First-principles data

crystal  space group  system  observed  theory  remark  result
hexagonal HfZrN2  #187  +0.8% biaxial strain in the (0001) plane  -  PET-OMAD-S (machine-learned potential)  -  ΔE vs. the undeformed cell 2.405 meV per atom; half-trace of the in-plane stress tensor (compression negative) 4.155 GPa
cubic Mg2AuCd  #225  -  -  SevenNet-0 (machine-learned potential)  -  Voigt–Reuss–Hill shear modulus 7.55 GPa; Young's modulus (Voigt–Reuss–Hill average) 21.81 GPa; elastic stiffness coefficient c11 65.40 GPa; elastic stiffness coefficient c12 63.29 GPa; elastic stiffness coefficient c44 20.40 GPa; VRH Poisson's ratio 0.443
PbZrO3  Cmcm  -  -  HSE06@PBE  -  computed E_g (direct) 3.128 eV
MoHfO4  Cmmm  at 8 GPa  -  PW91  -  computed E_g 0.00 eV
rhombohedral ScGaO3  #155  -  -  PBE  -  average volume per atom 11.1 Å^3/atom
cubic LaGe3  #221  -  -  PBEsol  without LO-TO splitting  ω_max(Γ) 187 cm-1
hexagonal CoPd  #187  -  CoPd (alloy, Fm-3m): ordered moment 2 μB (for Co, neutron diffuse scattering)  PBEsol  -  average DOS within approximately ±0.2 eV of the Fermi level 1.026 states/eV per atom; mean carrier speed at the Fermi energy 3.328 10⁵ m/s; spin polarization ratio near the Fermi energy -73.92 %; max. atomic spin moment m_s 1.924 μB
BN  P63/mmc  -  a = 2.49 Å (graphite-like layered), density 2.26 g/cm³ (hexagonal, polycrystal, pyrolytic BN, zero porosity)  rVV10  -  lattice parameter along the a axis 2.516 Å; D_calc 2.248 g/cc; mean nearest-neighbour distance 1.452 Å; minimum first-shell distance around B 1.452 Å; largest B–ligand distance in the first coordination shell 1.452 Å